r²SCAN run on dinickel nitride [P4/mmm] finished: resistivity at 300 K of a square wire 8 nm wide in r2SCAN, with any correction for spin-orbit coupling = 27.9 μΩ cm, Drude lifetime of the electrons at 300 K = 5.78 fs, phonon-limited resistivity at 77 K by Ziman's formula in r2SCAN, with any correction for spin-orbit coupling = 4.48 μΩ cm, plasma energy in r2SCAN = 5.00 eV, rise of the phonon-limited resistivity with temperature at 300 K in r2SCAN, with any correction for spin-orbit coupling = 0.402 % per K, ratio of the highest to the lowest resistivity by direction in r2SCAN, with any correction for spin-orbit coupling = 1.98
r²SCAN run on CsCl-type nickel monosilicide finished: resistivity at 300 K of a square wire 8 nm wide in r2SCAN, with any correction for spin-orbit coupling = 31.5 μΩ cm, Drude lifetime of the electrons at 300 K = 7.26 fs, phonon-limited resistivity at 77 K by Ziman's formula in r2SCAN, with any correction for spin-orbit coupling = 3.51 μΩ cm, plasma energy in r2SCAN = 5.88 eV, rise of the phonon-limited resistivity with temperature at 300 K in r2SCAN, with any correction for spin-orbit coupling = 0.357 % per K, ratio of the highest to the lowest resistivity by direction in r2SCAN, with any correction for spin-orbit coupling = 1.00 [observed: NiSi (Pnma): plasma energy 3.8 eV (Drude fit to optical constants)]
r²SCAN run on Nb3C2 [R-3m], spin-orbit: if heavy finished: resistivity at 300 K of a square wire 8 nm wide in r2SCAN, with any correction for spin-orbit coupling = 28.8 μΩ cm
r²SCAN run on ErB2C2 [P4/mbm] finished: resistivity at 300 K of a square wire 8 nm wide in r2SCAN, with any correction for spin-orbit coupling = 35.4 μΩ cm, Drude lifetime of the electrons at 300 K in r2SCAN, with any correction for spin-orbit coupling = 9.8 fs, phonon-limited resistivity at 77 K by Ziman's formula = 1.42 μΩ cm, plasma energy in r2SCAN, with any correction for spin-orbit coupling = 5.35 eV, rise of the phonon-limited resistivity with temperature at 300 K in r2SCAN, with any correction for spin-orbit coupling = 0.471 % per K, ratio of the highest to the lowest resistivity by direction in r2SCAN, with any correction for spin-orbit coupling = 1.03
r²SCAN run on PdBr [R-3m] finished: resistivity at 300 K of a square wire 8 nm wide in r2SCAN, with any correction for spin-orbit coupling = 131.1 μΩ cm, Drude lifetime of the electrons at 300 K = 13.4 fs, phonon-limited resistivity at 77 K by Ziman's formula in r2SCAN, with any correction for spin-orbit coupling = 23.34 μΩ cm, plasma energy in r2SCAN = 1.71 eV, rise of the phonon-limited resistivity with temperature at 300 K in r2SCAN, with any correction for spin-orbit coupling = 0.350 % per K, ratio of the highest to the lowest resistivity by direction in r2SCAN, with any correction for spin-orbit coupling = 2.77
r²SCAN run on CaPd₈ [I4/mmm] finished: resistivity at 300 K of a square wire 8 nm wide in r2SCAN, with any correction for spin-orbit coupling = 27.9 μΩ cm, Drude lifetime of the electrons at 300 K = 14.2 fs, phonon-limited resistivity at 77 K by Ziman's formula in r2SCAN, with any correction for spin-orbit coupling = 2.88 μΩ cm, plasma energy in r2SCAN = 4.70 eV, rise of the phonon-limited resistivity with temperature at 300 K in r2SCAN, with any correction for spin-orbit coupling = 0.351 % per K, ratio of the highest to the lowest resistivity by direction in r2SCAN, with any correction for spin-orbit coupling = 1.12
r²SCAN run on Ti₃ZnN [Cmcm] finished: resistivity at 300 K of a square wire 8 nm wide in r2SCAN, with any correction for spin-orbit coupling = 28.9 μΩ cm, Drude lifetime of the electrons at 300 K in r2SCAN, with any correction for spin-orbit coupling = 10.5 fs, phonon-limited resistivity at 77 K by Ziman's formula in r2SCAN, with any correction for spin-orbit coupling = 4.48 μΩ cm, plasma energy in r2SCAN, with any correction for spin-orbit coupling = 3.25 eV, rise of the phonon-limited resistivity with temperature at 300 K = 0.401 % per K, ratio of the highest to the lowest resistivity by direction in r2SCAN, with any correction for spin-orbit coupling = 6.02
r²SCAN run on Sc₃AsS₂ [Immm] finished: resistivity at 300 K of a square wire 8 nm wide in r2SCAN, with any correction for spin-orbit coupling = 30.8 μΩ cm, Drude lifetime of the electrons at 300 K in r2SCAN, with any correction for spin-orbit coupling = 7.8 fs, phonon-limited resistivity at 77 K by Ziman's formula in r2SCAN, with any correction for spin-orbit coupling = 2.73 μΩ cm, plasma energy in r2SCAN, with any correction for spin-orbit coupling = 5.30 eV, rise of the phonon-limited resistivity with temperature at 300 K in r2SCAN, with any correction for spin-orbit coupling = 0.376 % per K, ratio of the highest to the lowest resistivity by direction in r2SCAN, with any correction for spin-orbit coupling = 1.08
r²SCAN run on La₈Ge₅Se [I4̄] finished: resistivity at 300 K of a square wire 8 nm wide in r2SCAN, with any correction for spin-orbit coupling = 338.9 μΩ cm, Drude lifetime of the electrons at 300 K = 5.23 fs, phonon-limited resistivity at 77 K by Ziman's formula in r2SCAN, with any correction for spin-orbit coupling = 63.19 μΩ cm, plasma energy in r2SCAN = 1.75 eV, rise of the phonon-limited resistivity with temperature at 300 K in r2SCAN, with any correction for spin-orbit coupling = 0.344 % per K, ratio of the highest to the lowest resistivity by direction in r2SCAN, with any correction for spin-orbit coupling = 1.01
r²SCAN run on Al2Ti5N3 [R-3m] finished: resistivity at 300 K of a square wire 8 nm wide in r2SCAN, with any correction for spin-orbit coupling = 51.7 μΩ cm, Drude lifetime of the electrons at 300 K in r2SCAN, with any correction for spin-orbit coupling = 13.3 fs, phonon-limited resistivity at 77 K by Ziman's formula in r2SCAN, with any correction for spin-orbit coupling = 2.35 μΩ cm, plasma energy in r2SCAN = 2.93 eV, rise of the phonon-limited resistivity with temperature at 300 K in r2SCAN, with any correction for spin-orbit coupling = 0.467 % per K, ratio of the highest to the lowest resistivity by direction in r2SCAN, with any correction for spin-orbit coupling = 2.04
r²SCAN run on YZrNi₂P₂ [P6₃/mmc] finished: resistivity at 300 K of a square wire 8 nm wide in r2SCAN, with any correction for spin-orbit coupling = 56.7 μΩ cm, Drude lifetime of the electrons at 300 K in r2SCAN, with any correction for spin-orbit coupling = 14.5 fs, phonon-limited resistivity at 77 K by Ziman's formula in r2SCAN, with any correction for spin-orbit coupling = 4.86 μΩ cm, plasma energy in r2SCAN, with any correction for spin-orbit coupling = 3.19 eV, rise of the phonon-limited resistivity with temperature at 300 K in r2SCAN, with any correction for spin-orbit coupling = 0.371 % per K, ratio of the highest to the lowest resistivity by direction in r2SCAN, with any correction for spin-orbit coupling = 1.69
r²SCAN run on Ba₄Ga₃Si [Pmm2] finished: resistivity at 300 K of a square wire 8 nm wide in r2SCAN, with any correction for spin-orbit coupling = 163.6 μΩ cm, Drude lifetime of the electrons at 300 K in r2SCAN, with any correction for spin-orbit coupling = 4.1 fs, phonon-limited resistivity at 77 K by Ziman's formula in r2SCAN, with any correction for spin-orbit coupling = 58.62 μΩ cm, plasma energy in r2SCAN, with any correction for spin-orbit coupling = 2.12 eV, rise of the phonon-limited resistivity with temperature at 300 K in r2SCAN, with any correction for spin-orbit coupling = 0.342 % per K, ratio of the highest to the lowest resistivity by direction = 8.50
r²SCAN run on Ti₄Ga₅Al [P4/m], spin-orbit: if heavy finished: resistivity at 300 K of a square wire 8 nm wide in r2SCAN, with any correction for spin-orbit coupling = 38.5 μΩ cm
r²SCAN run on YZr4N5 [I4/m] finished: resistivity at 300 K of a square wire 8 nm wide in r2SCAN, with any correction for spin-orbit coupling = 24.7 μΩ cm, Drude lifetime of the electrons at 300 K = 5.29 fs, phonon-limited resistivity at 77 K by Ziman's formula in r2SCAN, with any correction for spin-orbit coupling = 1.65 μΩ cm, plasma energy in r2SCAN = 7.08 eV, rise of the phonon-limited resistivity with temperature at 300 K in r2SCAN, with any correction for spin-orbit coupling = 0.430 % per K, ratio of the highest to the lowest resistivity by direction in r2SCAN, with any correction for spin-orbit coupling = 1.08
r²SCAN run on NaCl-type thulium phosphide finished: resistivity at 300 K of a square wire 8 nm wide in r2SCAN, with any correction for spin-orbit coupling = 104.3 μΩ cm, Drude lifetime of the electrons at 300 K in r2SCAN, with any correction for spin-orbit coupling = 42.2 fs, phonon-limited resistivity at 77 K by Ziman's formula in r2SCAN, with any correction for spin-orbit coupling = 2.18 μΩ cm, plasma energy in r2SCAN, with any correction for spin-orbit coupling = 2.03 eV, rise of the phonon-limited resistivity with temperature at 300 K in r2SCAN, with any correction for spin-orbit coupling = 0.407 % per K, ratio of the highest to the lowest resistivity by direction in r2SCAN, with any correction for spin-orbit coupling = 1.00
r²SCAN run on Ti₈ON₇ [Fm3̄m] finished: resistivity at 300 K of a square wire 8 nm wide in r2SCAN, with any correction for spin-orbit coupling = 38.9 μΩ cm, Drude lifetime of the electrons at 300 K = 7.14 fs, phonon-limited resistivity at 77 K by Ziman's formula in r2SCAN, with any correction for spin-orbit coupling = 2.11 μΩ cm, plasma energy in r2SCAN = 4.63 eV, rise of the phonon-limited resistivity with temperature at 300 K in r2SCAN, with any correction for spin-orbit coupling = 0.445 % per K, ratio of the highest to the lowest resistivity by direction in r2SCAN, with any correction for spin-orbit coupling = 1.00
r²SCAN run on LiMgIn [Cmcm], spin-orbit: if heavy finished: resistivity at 300 K of a square wire 8 nm wide in r2SCAN, with any correction for spin-orbit coupling = 24.2 μΩ cm
r²SCAN run on B32 NaIn finished: resistivity at 300 K of a square wire 8 nm wide in r2SCAN, with any correction for spin-orbit coupling = 90.2 μΩ cm, Drude lifetime of the electrons at 300 K in r2SCAN, with any correction for spin-orbit coupling = 21.1 fs, phonon-limited resistivity at 77 K by Ziman's formula = 5.85 μΩ cm, plasma energy in r2SCAN, with any correction for spin-orbit coupling = 2.90 eV, rise of the phonon-limited resistivity with temperature at 300 K in r2SCAN, with any correction for spin-orbit coupling = 0.343 % per K, ratio of the highest to the lowest resistivity by direction in r2SCAN, with any correction for spin-orbit coupling = 1.00
r²SCAN run on La₃ZnO [Cmcm], spin-orbit: if heavy finished: resistivity at 300 K of a square wire 8 nm wide in r2SCAN, with any correction for spin-orbit coupling = 110.4 μΩ cm
r²SCAN run on Ti₃GeC [Cmcm] finished: resistivity at 300 K of a square wire 8 nm wide in r2SCAN, with any correction for spin-orbit coupling = 23.0 μΩ cm, Drude lifetime of the electrons at 300 K in r2SCAN, with any correction for spin-orbit coupling = 11.5 fs, phonon-limited resistivity at 77 K by Ziman's formula in r2SCAN, with any correction for spin-orbit coupling = 2.68 μΩ cm, plasma energy in r2SCAN = 3.80 eV, rise of the phonon-limited resistivity with temperature at 300 K in r2SCAN, with any correction for spin-orbit coupling = 0.413 % per K, ratio of the highest to the lowest resistivity by direction in r2SCAN, with any correction for spin-orbit coupling = 3.34
r²SCAN run on Rh₇B₃ [P6₃mc] finished: resistivity at 300 K of a square wire 8 nm wide in r2SCAN, with any correction for spin-orbit coupling = 116.8 μΩ cm, Drude lifetime of the electrons at 300 K in r2SCAN, with any correction for spin-orbit coupling = 7.4 fs, phonon-limited resistivity at 77 K by Ziman's formula in r2SCAN, with any correction for spin-orbit coupling = 17.96 μΩ cm, plasma energy in r2SCAN, with any correction for spin-orbit coupling = 2.45 eV, rise of the phonon-limited resistivity with temperature at 300 K = 0.366 % per K, ratio of the highest to the lowest resistivity by direction in r2SCAN, with any correction for spin-orbit coupling = 1.07
r²SCAN run on beta-diniobium carbide finished: resistivity at 300 K of a square wire 8 nm wide in r2SCAN, with any correction for spin-orbit coupling = 47.5 μΩ cm, Drude lifetime of the electrons at 300 K in r2SCAN, with any correction for spin-orbit coupling = 13.2 fs, phonon-limited resistivity at 77 K by Ziman's formula in r2SCAN, with any correction for spin-orbit coupling = 4.33 μΩ cm, plasma energy in r2SCAN, with any correction for spin-orbit coupling = 3.13 eV, rise of the phonon-limited resistivity with temperature at 300 K in r2SCAN, with any correction for spin-orbit coupling = 0.400 % per K, ratio of the highest to the lowest resistivity by direction = 1.41
r²SCAN run on Sc₆AsS₃ [P2₁/m] finished: resistivity at 300 K of a square wire 8 nm wide in r2SCAN, with any correction for spin-orbit coupling = 158.9 μΩ cm, Drude lifetime of the electrons at 300 K in r2SCAN, with any correction for spin-orbit coupling = 11.4 fs, phonon-limited resistivity at 77 K by Ziman's formula in r2SCAN, with any correction for spin-orbit coupling = 20.76 μΩ cm, plasma energy in r2SCAN, with any correction for spin-orbit coupling = 1.70 eV, rise of the phonon-limited resistivity with temperature at 300 K = 0.374 % per K, ratio of the highest to the lowest resistivity by direction in r2SCAN, with any correction for spin-orbit coupling = 1.41
r²SCAN run on Heusler Cu₂TiIn [Fm3̄m] finished: resistivity at 300 K of a square wire 8 nm wide in r2SCAN, with any correction for spin-orbit coupling = 29.2 μΩ cm, Drude lifetime of the electrons at 300 K in r2SCAN, with any correction for spin-orbit coupling = 13.3 fs, phonon-limited resistivity at 77 K by Ziman's formula = 3.15 μΩ cm, plasma energy in r2SCAN, with any correction for spin-orbit coupling = 4.48 eV, rise of the phonon-limited resistivity with temperature at 300 K in r2SCAN, with any correction for spin-orbit coupling = 0.358 % per K, ratio of the highest to the lowest resistivity by direction in r2SCAN, with any correction for spin-orbit coupling = 1.00
r²SCAN run on 211 MAX phase vanadium aluminum carbide finished: resistivity at 300 K of a square wire 8 nm wide in r2SCAN, with any correction for spin-orbit coupling = 22.0 μΩ cm, Drude lifetime of the electrons at 300 K in r2SCAN, with any correction for spin-orbit coupling = 15.6 fs, phonon-limited resistivity at 77 K by Ziman's formula in r2SCAN, with any correction for spin-orbit coupling = 1.08 μΩ cm, plasma energy in r2SCAN, with any correction for spin-orbit coupling = 4.11 eV, rise of the phonon-limited resistivity with temperature at 300 K in r2SCAN, with any correction for spin-orbit coupling = 0.458 % per K, ratio of the highest to the lowest resistivity by direction in r2SCAN, with any correction for spin-orbit coupling = 4.44
r²SCAN run on AlB2-type niobium diboride, spin-orbit: if heavy finished: resistivity at 300 K of a square wire 8 nm wide in r2SCAN, with any correction for spin-orbit coupling = 17.4 μΩ cm
r²SCAN run on SrNiAl₄ [Pmma] finished: resistivity at 300 K of a square wire 8 nm wide in r2SCAN, with any correction for spin-orbit coupling = 39.1 μΩ cm, Drude lifetime of the electrons at 300 K in r2SCAN, with any correction for spin-orbit coupling = 17.9 fs, phonon-limited resistivity at 77 K by Ziman's formula in r2SCAN, with any correction for spin-orbit coupling = 3.18 μΩ cm, plasma energy in r2SCAN, with any correction for spin-orbit coupling = 3.28 eV, rise of the phonon-limited resistivity with temperature at 300 K in r2SCAN, with any correction for spin-orbit coupling = 0.383 % per K, ratio of the highest to the lowest resistivity by direction = 1.42
r²SCAN run on Ca₂LaGa₄ [Immm] finished: resistivity at 300 K of a square wire 8 nm wide in r2SCAN, with any correction for spin-orbit coupling = 52.1 μΩ cm, Drude lifetime of the electrons at 300 K in r2SCAN, with any correction for spin-orbit coupling = 10.5 fs, phonon-limited resistivity at 77 K by Ziman's formula in r2SCAN, with any correction for spin-orbit coupling = 10.81 μΩ cm, plasma energy in r2SCAN = 2.84 eV, rise of the phonon-limited resistivity with temperature at 300 K in r2SCAN, with any correction for spin-orbit coupling = 0.351 % per K, ratio of the highest to the lowest resistivity by direction in r2SCAN, with any correction for spin-orbit coupling = 5.09
r²SCAN run on La₂TmSi₂ [P4/mbm] finished: resistivity at 300 K of a square wire 8 nm wide in r2SCAN, with any correction for spin-orbit coupling = 160.6 μΩ cm, Drude lifetime of the electrons at 300 K in r2SCAN, with any correction for spin-orbit coupling = 7.1 fs, phonon-limited resistivity at 77 K by Ziman's formula in r2SCAN, with any correction for spin-orbit coupling = 22.54 μΩ cm, plasma energy in r2SCAN, with any correction for spin-orbit coupling = 2.32 eV, rise of the phonon-limited resistivity with temperature at 300 K = 0.361 % per K, ratio of the highest to the lowest resistivity by direction in r2SCAN, with any correction for spin-orbit coupling = 1.02
r²SCAN run on LaCu₂Ge₂ [I4/mmm] finished: resistivity at 300 K of a square wire 8 nm wide in r2SCAN, with any correction for spin-orbit coupling = 25.7 μΩ cm, Drude lifetime of the electrons at 300 K in r2SCAN, with any correction for spin-orbit coupling = 12.8 fs, phonon-limited resistivity at 77 K by Ziman's formula = 2.70 μΩ cm, plasma energy in r2SCAN, with any correction for spin-orbit coupling = 5.08 eV, rise of the phonon-limited resistivity with temperature at 300 K in r2SCAN, with any correction for spin-orbit coupling = 0.354 % per K, ratio of the highest to the lowest resistivity by direction in r2SCAN, with any correction for spin-orbit coupling = 1.26
r²SCAN run on Zr₄CN [I4₁md] finished: resistivity at 300 K of a square wire 8 nm wide in r2SCAN, with any correction for spin-orbit coupling = 51.7 μΩ cm, Drude lifetime of the electrons at 300 K in r2SCAN, with any correction for spin-orbit coupling = 10.5 fs, phonon-limited resistivity at 77 K by Ziman's formula in r2SCAN, with any correction for spin-orbit coupling = 4.56 μΩ cm, plasma energy in r2SCAN, with any correction for spin-orbit coupling = 3.31 eV, rise of the phonon-limited resistivity with temperature at 300 K = 0.411 % per K, ratio of the highest to the lowest resistivity by direction in r2SCAN, with any correction for spin-orbit coupling = 1.22
r²SCAN run on La₂Cu₅Ge₃ [P4mm], spin-orbit: if heavy finished: resistivity at 300 K of a square wire 8 nm wide in r2SCAN, with any correction for spin-orbit coupling = 41.7 μΩ cm